Calculated properties

Q: What does HSE06 give for ZnB2S4 (space group I-4)?
A: The calculated least direct gap is 3.70 eV.

Task: estimate the HSE06+D3 result for Hg3Se2Br2 (space group Pmc21).
Answer: volume 30.4 Å³/atom
As measured, Hg3Se2Br2 (C2/m) has a volume of 28.79 Å³/atom (diffraction).

Q: What does r2SCAN give for ThHf3O8 (space group P1)?
A: The density is 9.83 g/cm³ and the cohesive energy is 7.80 eV/atom.

Task: estimate the r2SCAN+rVV10 result for tetragonal Br4Li2Mg (space group I-42m, No. 121).
Answer: volume 27.5 Å³/atom

Task: estimate the PBEsol result for orthorhombic sodium fluoroborate.
Answer: density 2.50 g/cm³
Measurements on it find a density of 2.47 g/cm³ (293.15 K).

Task: estimate the rev-vdW-DF2 result for orthorhombic FSSb (space group Pnma, No. 62).
Answer: formation energy -1.15 eV/atom

Task: estimate the r2SCAN+rVV10 result for cubic FNa3Se (space group Pm-3m, No. 221).
Answer: volume 17.7 Å³/atom

Task: estimate the r2SCAN result for orthorhombic GaPd2 (space group Pnma, No. 62).
Answer: share of sunlight that a flat surface absorbs 37 %, plasmonic quality −ε1/ε2 at 633 nm 0.44, reflectance at 633 nm 63 %, transmittance of daylight through a film 10 nm thick 27 %, contrast of the reflectance between polarisations at 633 nm 5 points and mean ε2 of the transitions between bands from 800 to 2500 nm 35.7

Q: What does anisotropic Eliashberg theory in PBEsol give for cubic GeZr3 (space group Pm-3n, No. 223)?
A: The superconducting temperature by anisotropic Eliashberg theory is 12.1 K.
Measurements on GeZr3 (tP32 (Ti3P), P42/n) find a superconducting temperature of 0.4 K.

Task: estimate the r2SCAN+rVV10 result for beta-lithium sulphate (space group P21/c, No. 14).
Answer: magnetic moment 0.00 μB/atom

Task: estimate the r2SCAN result for trigonal Br2PY2 (space group P-3m1, No. 164).
Answer: mean plasma frequency within the layers in r2SCAN 4.15 eV

Q: What does HSE06 give for CaIn2O4 (space group Fd-3m)?
A: The calculated band gap is 3.58 eV.
Measurements on CaIn2O4 (orthorhombic, Pnma) find a band gap of 3.88 eV (powder, diffuse reflectance).